DFT results

| Compound | Space group | Method | Mean atomic volume at T = 300 K (r²SCAN, lattice vibrations included) [Å³/atom] | expt. |
|---|---|---|---|---|
| cubic YbTe | Fm-3m | r²SCAN+rVV10, at 300 K with vibrations | 30.58 | volume = 32.31 Å³/atom (diffraction) |
| cubic Li3In | Fm-3m | r²SCAN, at 300 K with vibrations | 19.04 | - |